First-principles data

[r2SCAN+U+rVV10] spinel cobalt orthogermanate: largest atomic magnetic moment = 2.61 Bohr magnetons, volume magnetization μ_0M = 0.00 T, E(lowest non-FM order) − E(FM) = -1 meV per magnetic atom [measured: ordered moment 3.2 μB (spinel, for Co, neutron diffraction)]
[DFT (r2SCAN)] NaGdCu2F8 in I422, tetragonal (remark: the magnetic order is undecided): largest atomic magnetic moment = 6.87 Bohr magnetons, volume magnetization μ_0M = 0.39 T, E(lowest non-FM order) − E(FM) = -2 meV per magnetic atom
[r2SCAN+U] BaSr3NiO5 in R3m, rhombohedral: largest atomic magnetic moment = 1.70 Bohr magnetons, volume magnetization μ_0M = 0.15 T, E(lowest non-FM order) − E(FM) = 0.0 meV per magnetic atom
[r2SCAN+U] VClF2 in Ima2, orthorhombic: largest atomic magnetic moment = 1.51 Bohr magnetons, volume magnetization μ_0M = 0.00 T, E(lowest non-FM order) − E(FM) = -1.4 meV per magnetic atom
[r2SCAN+U] TiVO4 in Cm, monoclinic: largest atomic magnetic moment = 0.76 Bohr magnetons, volume magnetization μ_0M = 0.17 T, E(lowest non-FM order) − E(FM) = 2 meV per magnetic atom
[DFT (r2SCAN)] Y3CI3 in C2/m, monoclinic: largest atomic magnetic moment = 0.13 Bohr magnetons, volume magnetization μ_0M = 0.05 T, absolute DOS spin polarization at E_F = 0.0 %, E(lowest non-FM order) − E(FM) = 16 meV per magnetic atom
[r2SCAN+rVV10] TiMn2Ni3Sb3 in Imm2: largest atomic magnetic moment = 4.00 Bohr magnetons, volume magnetization μ_0M = 0.68 T, absolute DOS spin polarization at E_F = 100 %, E(lowest non-FM order) − E(FM) = 51 meV per magnetic atom
[r2SCAN+rVV10] Cu2PtCl6 in P21/c, monoclinic: largest atomic magnetic moment = 0.56 Bohr magnetons, volume magnetization μ_0M = 0.00 T, E(lowest non-FM order) − E(FM) = -11.1 meV per magnetic atom
[DFT (r2SCAN)] manganese phosphide (MnP) in P-6m2, hexagonal: largest atomic magnetic moment = 3.21 Bohr magnetons, volume magnetization μ_0M = 0.00 T, absolute DOS spin polarization at E_F = 0.0 %, E(lowest non-FM order) − E(FM) = -101 meV per magnetic atom [measured: MnP (B31, Pnma): saturation moment per atom 0.6 μB (2S per Mn from saturation magnetization); MnP (Pnma): ordered moment 1.3 μB (for Mn)]
[r2SCAN+U] Rb2Co3F12 in P-1, triclinic (remark: the magnetic order is undecided): largest atomic magnetic moment = 3.03 Bohr magnetons, volume magnetization μ_0M = 0.00 T, E(lowest non-FM order) − E(FM) = -5 meV per magnetic atom
[DFT (PBE)] Cr4Rh3Ge in P4/mmm, tetragonal: largest atomic magnetic moment = 2.28 Bohr magnetons, volume magnetization μ_0M = 0.00 T, absolute DOS spin polarization at E_F = 0.0 %, E(lowest non-FM order) − E(FM) = -229 meV per magnetic atom
[r2SCAN+rVV10] MnNb2S4 in Pnnm, orthorhombic: largest atomic magnetic moment = 4.10 Bohr magnetons, volume magnetization μ_0M = 0.00 T, E(lowest non-FM order) − E(FM) = -77.4 meV per magnetic atom